DFT results

## MgCrF5 (space group C2/c)
PBE+U results
largest spin moment on one atom: 2.900 μB

## CdMnSe2 (space group C2/m, monoclinic), ε_biax = +1% in the (010) plane
optB88-vdW results
largest spin moment on one atom: 4.133 μB

## westerveldite (iron monoarsenide), sheared by +2.4% between the [001] and [100] axes
PBE results
largest spin moment on one atom: 1.152 μB
energy relative to the unstrained cell: 2.559 meV/atom
shear stress: 2.514 GPa
measured: FeAs (Pnma): ordered moment = 0.5 μB (for Fe, taking the order as a simple spiral, at 4 K, by neutron diffraction, on a powder)

## Rb6MnFeO5 (space group Cm)
PBE+U results
largest spin moment on one atom: 4.420 μB

## Ca4Al2Mn2O11 (space group P4/mmm, tetragonal)
HSEsol results
remark: not the ground state
largest spin moment on one atom: 2.472 μB

## Ir2CoAl3 (space group C2/m, monoclinic), under uniaxial strain of +2.4% in the [010] direction, other dimensions fixed
r²SCAN results
largest spin moment on one atom: 0.968 μB

## Mn2Ta2O7 (space group Fd-3m, cubic), magnetic ordering: ferromagnetic
PBEsol+U results
largest spin moment on one atom: 4.681 μB

## KNaNiF4 (space group P4/mmm)
PBE+U results
largest spin moment on one atom: 1.820 μB

## LiMnO2 (space group Pmmn)
PBEsol results
largest spin moment on one atom: 3.378 μB
measured: ordered moment = 3.69 μB (for Mn, at 11 K, by neutron diffraction, on a powder)

## KLaMn2O6 (space group P4/mmm, tetragonal), ↑↓↑↓ spin stacking of (001) planes
PBE results
largest spin moment on one atom: 2.693 μB

## CsEuCl3 (space group Pnma)
PBE+U results
largest spin moment on one atom: 6.740 μB

## CuMnO2 (space group P-1, triclinic)
PBEsol results
largest spin moment on one atom: 3.474 μB
measured: ordered moment = 3.03 μB (triclinic low-temperature crednerite (C-1 setting), for Mn, 4 K, neutron powder diffraction)

## γ-dinickel orthosilicate, magnetic ordering: ferromagnetic
LDA (VWN) results
largest spin moment on one atom: 1.558 μB
measured: Ni2SiO4 (Pnma): ordered moment = 2.08 μB (for Ni, 2 K, neutron powder diffraction)

## LiTiV2O6 (space group Cm, monoclinic)
PBE+U results
largest spin moment on one atom: 1.677 μB

## WFeCu2Sb2 (space group P4mm, tetragonal), +4.5% uniaxial strain parallel to [110]
TPSS results
largest spin moment on one atom: 2.040 μB

## Eu2Os2RuGa10 (space group P4/mbm)
PBE+U results
largest spin moment on one atom: 6.670 μB